According to r2SCAN meta-GGA, the neutral In vacancy (site 1 of 4) in CaCu4In8 [C2/m] (supercell of 26 atoms) has a D(E) averaged from about 0.4 eV below to about 0.4 eV above EF of 0.310 states/eV per atom. According to HSE06 hybrid DFT, the neutral P vacancy (next to 1 Al and 3 In) in AlIn2P3 [C222] (supercell of 24 atoms) has a calculated gap between the highest occupied and lowest unoccupied levels of 0.000 eV. At the DFT (PBEsol) level, Ge substituting for N (next to 3 Al and 1 In) in InAl4N5 [I-4] (1 in 20) shows a calculated max. energy gap near EF of 1.082 eV and a calculated gap between the highest occupied and lowest unoccupied levels of 0.131 eV. Experiment gives Al0.8In0.2N (alloy, P63mc) a band gap of 4.44 eV (film, in the basal plane, 300 K, spectroscopic ellipsometry). At the DFT-LDA level, In4S3Se5Zn2 [Pm] (remark: doubtful: it includes the strain energy of another functional's geometry) shows a mixing energy relative to ZnIn2S4 and ZnIn2Se4 in the R3m structure of 0.144 meV/atom. According to HISS, a Cu3Pt4(100) slab [I4/mmm] (t_film = 4.1 Å) has an electron work function of 4.86 eV. At the DFT (PBEsol) level, F6Li2Ti [P-31m] shows an atomic volume of 10.1 Å^3/atom. Measurements on F6Li2Ti (P42/mnm) find a volume of 10.64 Å³/atom (diffraction). According to BEEF-vdW, a STe2Zn3(100) slab [Imm2] (t_film = 12.4 Å) has an electron affinity of 3.89 eV. At the DFT-LDA level, a neutral Mg-on-Sn antisite in MgGaSnN3 [Cc] (36-atom cell, from the pure elements) (remark: doubtful: it includes the strain energy of another functional's geometry) shows a formation energy of 1.94 eV. According to DFT-LDA, Si6Ti3V2Zr [Pm] has a D(E) averaged from about 0.4 eV below to about 0.4 eV above EF of 0.668 states/eV per atom. At the r2SCAN+rVV10 level, Si4Se3S [P1] shows a heat of formation of -0.38 eV/atom. At the DFT (PBEsol) level, Cs2PdS2 [Cmc21] shows a calculated minimum direct band gap of 1.352 eV. According to r2SCAN meta-GGA, GaSb [R-3m] has a calculated max. energy gap near EF of 0.267 eV and a calculated gap between the highest occupied and lowest unoccupied levels of 0.267 eV. When GaSb (sphalerite, F-43m) is measured, the band gap is 0.72 eV. At the r2SCAN meta-GGA level, Cu4GeS8TiZn2 [Pm] shows a direction-averaged hole mass mh (harmonic mean) of 0.966 m0, a median of the energy distribution of optical transitions of 4.264 eV and a mixing energy relative to Cu2ZnTiS4 and Cu2ZnGeS4 in the Pmn21 structure of 0.637 meV/atom. At the WC level, B8La [P6/mmm] shows a heat of formation of 0.59 eV/atom. At the r2SCAN meta-GGA level, the neutral Sn vacancy (site 2 of 2) in CrPd12Sn3 [P4/mmm] (supercell size: 32 atoms, reference: pure elements) shows a formation energy of 3.19 eV. According to SCAN, WZrSe3Te [P-3m1] has a D(E) averaged from about 0.4 eV below to about 0.4 eV above EF of 0.237 states/eV per atom. At the r2SCAN meta-GGA level, the neutral Sn vacancy (site 1 of 2) in Au4CuInSn6 [R3] (supercell of 24 atoms) shows a D(E) averaged from about 0.4 eV below to about 0.4 eV above EF of 0.375 states/eV per atom. According to HSE06 hybrid DFT, Cd5HgSe6 [P31m] has a calculated max. energy gap near EF of 1.304 eV and a calculated gap between the highest occupied and lowest unoccupied levels of 1.304 eV. At the r2SCAN meta-GGA level, an Ag2GeO3(100) slab [Cmc21] (t_film = 9.7 Å) shows an electron affinity of 4.92 eV. According to r2SCAN meta-GGA, a neutral Se vacancy (next to 1 Au and 3 Ni) in AuNi5Se8 [F-43m] (28-atom cell, from the pure elements) has a formation energy of 1.03 eV. According to vdW-DF-C09, neutral interstitial Ba in BaGa2Pd2Sr [P-3m1] (supercell of 24 atoms) has a D(E) averaged from about 0.4 eV below to about 0.4 eV above EF of 0.631 states/eV per atom. According to DFT (PBEsol), Cs5F4H [I4/m] has a lowest Γ-point phonon frequency excluding acoustic modes (imaginary reported as negative) of 49.67 cm⁻¹. At the PET-OMat-S (machine-learned potential) level, AgAl2V [P4/mmm] shows an atomic volume of 15.4 Å^3/atom. At the r2SCAN+rVV10 level, a neutral La vacancy (next to 9 Te) in La4SbTe7 [P-4m2] (24-atom cell, from the pure elements) shows a formation energy of 6.38 eV. At the HLE16 level, Ge substituting for P in GaAl2PSb2 [Cm] (1 in 6) shows a calculated max. energy gap near EF of 1.141 eV and a calculated gap between the highest occupied and lowest unoccupied levels of 0.000 eV. At the r2SCAN+rVV10 level, vanadium substituting for Cd (next to 4 Te) in Cd2Mg2SeTe3 [R3m] (1 in every 8 substituted) (remark: doubtful: the run may have ended in a false, metastable or unconverged electronic or spin state) shows a total spin moment per cell of 2.926 Bohr magnetons and a maximum site-projected spin moment of 2.566 Bohr magnetons. At the HSE06 hybrid DFT level, W substituting for Mo in GaMo4S8 [F-43m] (doped with 6.25% tungsten) (remark: doubtful) shows a total spin moment per cell of 4 Bohr magnetons. At the DFT (PBEsol) level, F substituting for O in ordered Ga0.5Al0.5O [R-3m] (1 in every 14 substituted) shows a D(E) averaged from about 0.4 eV below to about 0.4 eV above EF of 0.101 states/eV per atom. At the DFT-LDA level, an InZr3(0001) slab [P63/mmc] (t_film = 10.3 Å) (remark: doubtful: it includes the strain energy of another functional's geometry) shows a surface energy σ of 1.76 J m-2. At the r2SCAN meta-GGA level, C2LiN2Na [Pmc21] (remark: doubtful) shows a direction-averaged hole mass mh (harmonic mean) of 7.588 m0. At the DFT (PBEsol) level, Bi substituting for Mo (site 3 of 3) in CrMo7N8 [P3m1] (1 in every 14 substituted) shows a D(E) averaged from about 0.4 eV below to about 0.4 eV above EF of 0.473 states/eV per atom, a spin polarisation near the Fermi level of -5.16 %, a total spin moment per cell of 1.301 Bohr magnetons and a maximum site-projected spin moment of 0.981 Bohr magnetons. At the HSE06 hybrid DFT level, Sn substituting for Bi (site 3 of 3) in BiO4Te [C2] (1 in every 4 substituted) shows a calculated gap between the highest occupied and lowest unoccupied levels of 1.392 eV, a total spin moment per cell of 1 Bohr magnetons and a maximum site-projected spin moment of 0.177 Bohr magnetons.